First-principles data

r2SCAN gives LaFe₆Ni₂TlSb₂₄ (R3̄, no. 148) (temperature: 300) a highest principal lattice thermal conductivity (LTC) at room temperature from an r2SCAN phonon BTE calculation of 2.55 W/(m·K), a Tr(κ_L)/3 of the isotopically pure material at room temperature (BTE, r2SCAN functional) of 2.35 W/(m·K), a relative weight of four-phonon processes in the scattering of heat-conducting phonons at room temperature (r2SCAN Boltzmann transport) of 11.0 %, a phonon mean free path at which the normalized cumulative κ_L reaches 0.5 (BTE with r2SCAN, T = 300 K) of 29.6 nm, a phononic thermal conductivity κ_ph parallel to the crystallographic a axis at room temperature from the BTE at the r2SCAN level of 2.23 W/(m·K) and a phonon thermal conductivity along b at room temperature from r²SCAN Boltzmann transport calculations of 2.23 W/(m·K).
r2SCAN predicts that LiTaIrAl (F4̄3m, no. 216) (temperature: 300) has a highest principal lattice thermal conductivity (LTC) at room temperature from an r2SCAN phonon BTE calculation of 37.19 W/(m·K), a Tr(κ_L)/3 of the isotopically pure material at room temperature (BTE, r2SCAN functional) of 37.47 W/(m·K), a relative weight of four-phonon processes in the scattering of heat-conducting phonons at room temperature (r2SCAN Boltzmann transport) of 4.8 %, a phonon mean free path at which the normalized cumulative κ_L reaches 0.5 (BTE with r2SCAN, T = 300 K) of 142.1 nm, a phononic thermal conductivity κ_ph parallel to the crystallographic a axis at room temperature from the BTE at the r2SCAN level of 37.19 W/(m·K) and a phonon thermal conductivity along b at room temperature from r²SCAN Boltzmann transport calculations of 37.19 W/(m·K).
r2SCAN gives CuPN2 (R-3m) (temperature: 300) a highest principal lattice thermal conductivity (LTC) at room temperature from an r2SCAN phonon BTE calculation of 127.06 W/(m·K), a Tr(κ_L)/3 of the isotopically pure material at room temperature (BTE, r2SCAN functional) of 125.65 W/(m·K), a relative weight of four-phonon processes in the scattering of heat-conducting phonons at room temperature (r2SCAN Boltzmann transport) of 9.3 %, a phonon mean free path at which the normalized cumulative κ_L reaches 0.5 (BTE with r2SCAN, T = 300 K) of 190.8 nm, a phononic thermal conductivity κ_ph parallel to the crystallographic a axis at room temperature from the BTE at the r2SCAN level of 118.83 W/(m·K) and a phonon thermal conductivity along b at room temperature from r²SCAN Boltzmann transport calculations of 118.83 W/(m·K).
r2SCAN+rVV10 predicts that K₂HgTiO₄ (Pnma, no. 62) (temperature: 300) has a highest principal lattice thermal conductivity (LTC) at room temperature from an r2SCAN phonon BTE calculation of 2.36 W/(m·K), a Tr(κ_L)/3 of the isotopically pure material at room temperature (BTE, r2SCAN functional) of 1.57 W/(m·K), a relative weight of four-phonon processes in the scattering of heat-conducting phonons at room temperature (r2SCAN Boltzmann transport) of 10.0 %, a phonon mean free path at which the normalized cumulative κ_L reaches 0.5 (BTE with r2SCAN, T = 300 K) of 4.7 nm, a phononic thermal conductivity κ_ph parallel to the crystallographic a axis at room temperature from the BTE at the r2SCAN level of 1.59 W/(m·K) and a phonon thermal conductivity along b at room temperature from r²SCAN Boltzmann transport calculations of 2.36 W/(m·K).
r2SCAN+rVV10 predicts that stannite CuZn₂GaSe₄ (I4̄2m, no. 121) (temperature: 300) has a highest principal lattice thermal conductivity (LTC) at room temperature from an r2SCAN phonon BTE calculation of 10.41 W/(m·K), a Tr(κ_L)/3 of the isotopically pure material at room temperature (BTE, r2SCAN functional) of 10.19 W/(m·K), a relative weight of four-phonon processes in the scattering of heat-conducting phonons at room temperature (r2SCAN Boltzmann transport) of 14.2 %, a phonon mean free path at which the normalized cumulative κ_L reaches 0.5 (BTE with r2SCAN, T = 300 K) of 161.6 nm, a phononic thermal conductivity κ_ph parallel to the crystallographic a axis at room temperature from the BTE at the r2SCAN level of 9.80 W/(m·K) and a phonon thermal conductivity along b at room temperature from r²SCAN Boltzmann transport calculations of 9.80 W/(m·K).
r2SCAN predicts that AlNbO₃ (C2/m, no. 12) has a highest principal lattice thermal conductivity (LTC) at room temperature from an r2SCAN phonon BTE calculation of 67.95 W/(m·K) and a r2SCAN-calculated κ_ph/CLTE at room temperature of 12.40 MW/m.
r2SCAN+rVV10 gives PtSnS₄ (P2/c, no. 13) a highest principal lattice thermal conductivity (LTC) at room temperature from an r2SCAN phonon BTE calculation of 33.50 W/(m·K).
r2SCAN gives Be₄AlAsSe₄ (I4̄, no. 82) (temperature: 300, grain: 20) a highest principal lattice thermal conductivity (LTC) at room temperature from an r2SCAN phonon BTE calculation of 42.08 W/(m·K), a Tr(κ_L)/3 of the isotopically pure material at room temperature (BTE, r2SCAN functional) of 49.84 W/(m·K), a relative weight of four-phonon processes in the scattering of heat-conducting phonons at room temperature (r2SCAN Boltzmann transport) of 6.1 %, a phonon mean free path at which the normalized cumulative κ_L reaches 0.5 (BTE with r2SCAN, T = 300 K) of 139.7 nm, a phononic thermal conductivity κ_ph parallel to the crystallographic a axis at room temperature from the BTE at the r2SCAN level of 39.85 W/(m·K) and a phonon thermal conductivity along b at room temperature from r²SCAN Boltzmann transport calculations of 39.85 W/(m·K).
r2SCAN gives BaMgSn₂Te₂O₁₂ (P312, no. 149) (temperature: 300) a highest principal lattice thermal conductivity (LTC) at room temperature from an r2SCAN phonon BTE calculation of 6.34 W/(m·K), a Tr(κ_L)/3 of the isotopically pure material at room temperature (BTE, r2SCAN functional) of 5.16 W/(m·K), a relative weight of four-phonon processes in the scattering of heat-conducting phonons at room temperature (r2SCAN Boltzmann transport) of 5.0 %, a phonon mean free path at which the normalized cumulative κ_L reaches 0.5 (BTE with r2SCAN, T = 300 K) of 22.0 nm, a phononic thermal conductivity κ_ph parallel to the crystallographic a axis at room temperature from the BTE at the r2SCAN level of 6.34 W/(m·K) and a phonon thermal conductivity along b at room temperature from r²SCAN Boltzmann transport calculations of 6.34 W/(m·K).
r2SCAN gives MgBe₂S₃ (I4̄m2, no. 119) (temperature: 300, grain: 20) a highest principal lattice thermal conductivity (LTC) at room temperature from an r2SCAN phonon BTE calculation of 40.09 W/(m·K), a Tr(κ_L)/3 of the isotopically pure material at room temperature (BTE, r2SCAN functional) of 35.38 W/(m·K), a relative weight of four-phonon processes in the scattering of heat-conducting phonons at room temperature (r2SCAN Boltzmann transport) of 5.0 %, a phonon mean free path at which the normalized cumulative κ_L reaches 0.5 (BTE with r2SCAN, T = 300 K) of 76.9 nm, a phononic thermal conductivity κ_ph parallel to the crystallographic a axis at room temperature from the BTE at the r2SCAN level of 40.09 W/(m·K) and a phonon thermal conductivity along b at room temperature from r²SCAN Boltzmann transport calculations of 40.09 W/(m·K).
r2SCAN predicts that Fe₂Cr₃O₁₂ (P2₁/c, no. 14) (temperature: 300) (remark: without scattering by spins) has a highest principal lattice thermal conductivity (LTC) at room temperature from an r2SCAN phonon BTE calculation of 1.17 W/(m·K), a Tr(κ_L)/3 of the isotopically pure material at room temperature (BTE, r2SCAN functional) of 1.11 W/(m·K), a phononic thermal conductivity κ_ph parallel to the crystallographic a axis at room temperature from the BTE at the r2SCAN level of 1.14 W/(m·K), a phonon thermal conductivity along b at room temperature from r²SCAN Boltzmann transport calculations of 1.17 W/(m·K) and a κ_ph ∥ c (300 K, BTE, r2SCAN) of 1.03 W/(m·K).
r2SCAN+rVV10 gives Ru₂TaIn (Fm3̄m, no. 225) (temperature: 300) (remark: without scattering by electrons) a highest principal lattice thermal conductivity (LTC) at room temperature from an r2SCAN phonon BTE calculation of 24.19 W/(m·K), a Tr(κ_L)/3 of the isotopically pure material at room temperature (BTE, r2SCAN functional) of 26.12 W/(m·K), a phononic thermal conductivity κ_ph parallel to the crystallographic a axis at room temperature from the BTE at the r2SCAN level of 24.19 W/(m·K), a phonon thermal conductivity along b at room temperature from r²SCAN Boltzmann transport calculations of 24.19 W/(m·K) and a κ_ph ∥ c (300 K, BTE, r2SCAN) of 24.19 W/(m·K).
r2SCAN predicts that PKU-5 (Al4B6O15) (temperature: 300) has a highest principal lattice thermal conductivity (LTC) at room temperature from an r2SCAN phonon BTE calculation of 23.32 W/(m·K), a Tr(κ_L)/3 of the isotopically pure material at room temperature (BTE, r2SCAN functional) of 14.79 W/(m·K), a relative weight of four-phonon processes in the scattering of heat-conducting phonons at room temperature (r2SCAN Boltzmann transport) of 6.2 %, a phonon mean free path at which the normalized cumulative κ_L reaches 0.5 (BTE with r2SCAN, T = 300 K) of 79.4 nm, a phononic thermal conductivity κ_ph parallel to the crystallographic a axis at room temperature from the BTE at the r2SCAN level of 10.44 W/(m·K) and a phonon thermal conductivity along b at room temperature from r²SCAN Boltzmann transport calculations of 10.44 W/(m·K).
r2SCAN predicts that ScSbO₄ (Cmmm, no. 65) (temperature: 300) has a highest principal lattice thermal conductivity (LTC) at room temperature from an r2SCAN phonon BTE calculation of 52.52 W/(m·K), a Tr(κ_L)/3 of the isotopically pure material at room temperature (BTE, r2SCAN functional) of 34.62 W/(m·K), a relative weight of four-phonon processes in the scattering of heat-conducting phonons at room temperature (r2SCAN Boltzmann transport) of 3.6 %, a phonon mean free path at which the normalized cumulative κ_L reaches 0.5 (BTE with r2SCAN, T = 300 K) of 66.0 nm, a phononic thermal conductivity κ_ph parallel to the crystallographic a axis at room temperature from the BTE at the r2SCAN level of 20.12 W/(m·K) and a phonon thermal conductivity along b at room temperature from r²SCAN Boltzmann transport calculations of 30.65 W/(m·K).
r2SCAN+rVV10 gives Hg₂Cd₂ZnTe₅ (I4̄m2, no. 119) a highest principal lattice thermal conductivity (LTC) at room temperature from an r2SCAN phonon BTE calculation of 0.86 W/(m·K).
r2SCAN gives MgHfTeO₆ (P312, no. 149) (temperature: 300) a highest principal lattice thermal conductivity (LTC) at room temperature from an r2SCAN phonon BTE calculation of 19.34 W/(m·K), a Tr(κ_L)/3 of the isotopically pure material at room temperature (BTE, r2SCAN functional) of 16.68 W/(m·K), a relative weight of four-phonon processes in the scattering of heat-conducting phonons at room temperature (r2SCAN Boltzmann transport) of 2.5 %, a phonon mean free path at which the normalized cumulative κ_L reaches 0.5 (BTE with r2SCAN, T = 300 K) of 87.9 nm, a phononic thermal conductivity κ_ph parallel to the crystallographic a axis at room temperature from the BTE at the r2SCAN level of 14.96 W/(m·K) and a phonon thermal conductivity along b at room temperature from r²SCAN Boltzmann transport calculations of 14.96 W/(m·K).
r2SCAN+rVV10 predicts that SnAs (P63/mmc) (temperature: 300) (remark: without scattering by electrons) has a highest principal lattice thermal conductivity (LTC) at room temperature from an r2SCAN phonon BTE calculation of 22.47 W/(m·K), a Tr(κ_L)/3 of the isotopically pure material at room temperature (BTE, r2SCAN functional) of 16.79 W/(m·K), a phononic thermal conductivity κ_ph parallel to the crystallographic a axis at room temperature from the BTE at the r2SCAN level of 22.47 W/(m·K), a phonon thermal conductivity along b at room temperature from r²SCAN Boltzmann transport calculations of 22.47 W/(m·K) and a κ_ph ∥ c (300 K, BTE, r2SCAN) of 2.46 W/(m·K).
r2SCAN gives Hf2O(PO4)2 (Cmce) a highest principal lattice thermal conductivity (LTC) at room temperature from an r2SCAN phonon BTE calculation of 7.65 W/(m·K).
r2SCAN predicts that cubic Hf₃N₄ (I4̄3d, no. 220) has a highest principal lattice thermal conductivity (LTC) at room temperature from an r2SCAN phonon BTE calculation of 6.65 W/(m·K).
r2SCAN gives Y₄C₃ (I4̄3d, no. 220) a highest principal lattice thermal conductivity (LTC) at room temperature from an r2SCAN phonon BTE calculation of 3.88 W/(m·K).
r2SCAN predicts that ZnBe₇O₈ (P4̄m2, no. 115) (temperature: 300) has a highest principal lattice thermal conductivity (LTC) at room temperature from an r2SCAN phonon BTE calculation of 113.26 W/(m·K), a Tr(κ_L)/3 of the isotopically pure material at room temperature (BTE, r2SCAN functional) of 85.21 W/(m·K), a relative weight of four-phonon processes in the scattering of heat-conducting phonons at room temperature (r2SCAN Boltzmann transport) of 4.5 %, a phonon mean free path at which the normalized cumulative κ_L reaches 0.5 (BTE with r2SCAN, T = 300 K) of 50.8 nm, a phononic thermal conductivity κ_ph parallel to the crystallographic a axis at room temperature from the BTE at the r2SCAN level of 113.26 W/(m·K) and a phonon thermal conductivity along b at room temperature from r²SCAN Boltzmann transport calculations of 113.26 W/(m·K).
r2SCAN predicts that Ge₂Se (Cmmm, no. 65) (temperature: 300) (remark: without scattering by electrons) has a highest principal lattice thermal conductivity (LTC) at room temperature from an r2SCAN phonon BTE calculation of 13.46 W/(m·K), a Tr(κ_L)/3 of the isotopically pure material at room temperature (BTE, r2SCAN functional) of 8.35 W/(m·K), a phononic thermal conductivity κ_ph parallel to the crystallographic a axis at room temperature from the BTE at the r2SCAN level of 4.23 W/(m·K), a phonon thermal conductivity along b at room temperature from r²SCAN Boltzmann transport calculations of 13.46 W/(m·K) and a κ_ph ∥ c (300 K, BTE, r2SCAN) of 5.79 W/(m·K).
r2SCAN+rVV10 gives SbAsTe₃ (C2/m, no. 12) a highest principal lattice thermal conductivity (LTC) at room temperature from an r2SCAN phonon BTE calculation of 1.77 W/(m·K).
r2SCAN+rVV10 gives Te₅S (C2, no. 5) (temperature: 300) a highest principal lattice thermal conductivity (LTC) at room temperature from an r2SCAN phonon BTE calculation of 1.83 W/(m·K), a Tr(κ_L)/3 of the isotopically pure material at room temperature (BTE, r2SCAN functional) of 1.21 W/(m·K), a relative weight of four-phonon processes in the scattering of heat-conducting phonons at room temperature (r2SCAN Boltzmann transport) of 8.1 %, a phonon mean free path at which the normalized cumulative κ_L reaches 0.5 (BTE with r2SCAN, T = 300 K) of 21.0 nm, a phononic thermal conductivity κ_ph parallel to the crystallographic a axis at room temperature from the BTE at the r2SCAN level of 1.46 W/(m·K) and a phonon thermal conductivity along b at room temperature from r²SCAN Boltzmann transport calculations of 0.82 W/(m·K).
r2SCAN gives ZnGeP₂ (Pna2₁, no. 33) (temperature: 300) a highest principal lattice thermal conductivity (LTC) at room temperature from an r2SCAN phonon BTE calculation of 39.22 W/(m·K), a Tr(κ_L)/3 of the isotopically pure material at room temperature (BTE, r2SCAN functional) of 41.31 W/(m·K), a relative weight of four-phonon processes in the scattering of heat-conducting phonons at room temperature (r2SCAN Boltzmann transport) of 8.8 %, a phonon mean free path at which the normalized cumulative κ_L reaches 0.5 (BTE with r2SCAN, T = 300 K) of 540.1 nm, a phononic thermal conductivity κ_ph parallel to the crystallographic a axis at room temperature from the BTE at the r2SCAN level of 39.22 W/(m·K) and a phonon thermal conductivity along b at room temperature from r²SCAN Boltzmann transport calculations of 37.42 W/(m·K). Experiment gives ZnGeP2 (I-42d) a thermal conductivity of 35 W/(m K) (in the basal plane, 300 K).
r2SCAN predicts that Hf₄Zr₆Co₉AuSn₂Bi₈ (P4̄, no. 81) (temperature: 300) has a highest principal lattice thermal conductivity (LTC) at room temperature from an r2SCAN phonon BTE calculation of 8.51 W/(m·K), a Tr(κ_L)/3 of the isotopically pure material at room temperature (BTE, r2SCAN functional) of 7.13 W/(m·K), a relative weight of four-phonon processes in the scattering of heat-conducting phonons at room temperature (r2SCAN Boltzmann transport) of 2.5 %, a phonon mean free path at which the normalized cumulative κ_L reaches 0.5 (BTE with r2SCAN, T = 300 K) of 70.8 nm, a phononic thermal conductivity κ_ph parallel to the crystallographic a axis at room temperature from the BTE at the r2SCAN level of 6.32 W/(m·K) and a phonon thermal conductivity along b at room temperature from r²SCAN Boltzmann transport calculations of 6.32 W/(m·K).
r2SCAN gives ZnGeTeO₆ (P312, no. 149) a highest principal lattice thermal conductivity (LTC) at room temperature from an r2SCAN phonon BTE calculation of 5.27 W/(m·K).
r2SCAN predicts that alpha-NiS (P63/mmc) (temperature: 300) (remark: without scattering by spins) has a highest principal lattice thermal conductivity (LTC) at room temperature from an r2SCAN phonon BTE calculation of 6.15 W/(m·K), a Tr(κ_L)/3 of the isotopically pure material at room temperature (BTE, r2SCAN functional) of 6.23 W/(m·K), a phononic thermal conductivity κ_ph parallel to the crystallographic a axis at room temperature from the BTE at the r2SCAN level of 6.15 W/(m·K), a phonon thermal conductivity along b at room temperature from r²SCAN Boltzmann transport calculations of 6.15 W/(m·K) and a κ_ph ∥ c (300 K, BTE, r2SCAN) of 6.06 W/(m·K).
r2SCAN+rVV10 gives K₃V₅O₁₄ (P1̄, no. 2) (temperature: 300) a highest principal lattice thermal conductivity (LTC) at room temperature from an r2SCAN phonon BTE calculation of 0.86 W/(m·K), a Tr(κ_L)/3 of the isotopically pure material at room temperature (BTE, r2SCAN functional) of 0.75 W/(m·K), a relative weight of four-phonon processes in the scattering of heat-conducting phonons at room temperature (r2SCAN Boltzmann transport) of 7.5 %, a phonon mean free path at which the normalized cumulative κ_L reaches 0.5 (BTE with r2SCAN, T = 300 K) of 18.5 nm, a phononic thermal conductivity κ_ph parallel to the crystallographic a axis at room temperature from the BTE at the r2SCAN level of 0.63 W/(m·K) and a phonon thermal conductivity along b at room temperature from r²SCAN Boltzmann transport calculations of 0.82 W/(m·K).
r2SCAN+rVV10 predicts that Rb₇NbBi₂Sb₂ (Imma, no. 74) has a highest principal lattice thermal conductivity (LTC) at room temperature from an r2SCAN phonon BTE calculation of 0.53 W/(m·K).
r2SCAN predicts that Cs2Sr2SbAsO6 (P21) (temperature: 300) has a highest principal lattice thermal conductivity (LTC) at room temperature from an r2SCAN phonon BTE calculation of 0.57 W/(m·K), a Tr(κ_L)/3 of the isotopically pure material at room temperature (BTE, r2SCAN functional) of 0.55 W/(m·K), a relative weight of four-phonon processes in the scattering of heat-conducting phonons at room temperature (r2SCAN Boltzmann transport) of 13.2 %, a phonon mean free path at which the normalized cumulative κ_L reaches 0.5 (BTE with r2SCAN, T = 300 K) of 15.4 nm, a phononic thermal conductivity κ_ph parallel to the crystallographic a axis at room temperature from the BTE at the r2SCAN level of 0.53 W/(m·K) and a phonon thermal conductivity along b at room temperature from r²SCAN Boltzmann transport calculations of 0.57 W/(m·K).
r2SCAN+rVV10 gives Pb₄AsP₃ (R3̄, no. 148) a highest principal lattice thermal conductivity (LTC) at room temperature from an r2SCAN phonon BTE calculation of 1.84 W/(m·K).